{"formula": "triclinic Ba3Ta5ReO9(PO4)6", "sg": "P1, No. 1", "xc": "r2SCAN", "remark": "the magnetic order is undecided", "magnetization M [μ_B/atom]": 0.0}
{"formula": "rhombohedral antimony", "xc": "r2SCAN+rVV10", "magnetization M [μ_B/atom]": 0.0}
{"formula": "orthorhombic GaTeCl", "sg": "Pnnm, No. 58", "xc": "r2SCAN+rVV10", "magnetization M [μ_B/atom]": 0.0}
{"formula": "příbramite (copper antimony diselenide)", "xc": "r2SCAN+D4", "magnetization M [μ_B/atom]": 0.0}
{"formula": "ZrMo2O8", "sg": "C2", "xc": "r2SCAN+rVV10", "magnetization M [μ_B/atom]": 0.0}
{"formula": "SrBiO3", "sg": "C2/m", "xc": "r2SCAN", "magnetization M [μ_B/atom]": 0.0}
{"formula": "MgGeP2", "sg": "Pna21", "xc": "r2SCAN", "magnetization M [μ_B/atom]": 0.0}
{"formula": "rhombohedral Al3As5O12", "sg": "R3, No. 146", "xc": "HSE06", "magnetization M [μ_B/atom]": 0.0}
{"formula": "trigonal MgHgAl", "sg": "P-3m1, No. 164", "xc": "r2SCAN", "magnetization M [μ_B/atom]": 0.0}
{"formula": "hexagonal TiW3N6", "sg": "P63/mcm, No. 193", "xc": "r2SCAN", "magnetization M [μ_B/atom]": 0.0}
{"formula": "orthorhombic cerium monosilicide", "sg": "Pnma, No. 62", "xc": "r2SCAN", "remark": "the magnetic order is undecided", "magnetization M [μ_B/atom]": 0.7, "experimental value": "saturation moment per atom = 0.875 μB (orthorhombic FeB-type, single crystal)"}
{"formula": "orthorhombic zinc(II) selenide", "sg": "Pnnm, No. 58", "xc": "r2SCAN+rVV10", "magnetization M [μ_B/atom]": 0.0}